formula, space group, method, volume [A^3/atom], experiment
HfPd₂Ag, "I4/mmm, tetragonal", r2SCAN, 16, -
sodium germanate, "Cmc2₁, orthorhombic", r2SCAN, 14, volume 13.83 Å³/atom (diffraction)
SrLa₃V₄O₁₂, "Pm, monoclinic", r2SCAN, 12, -
Sr₄MgSiTe₂Se, "P6₃/mmc, hexagonal", r2SCAN, 33, -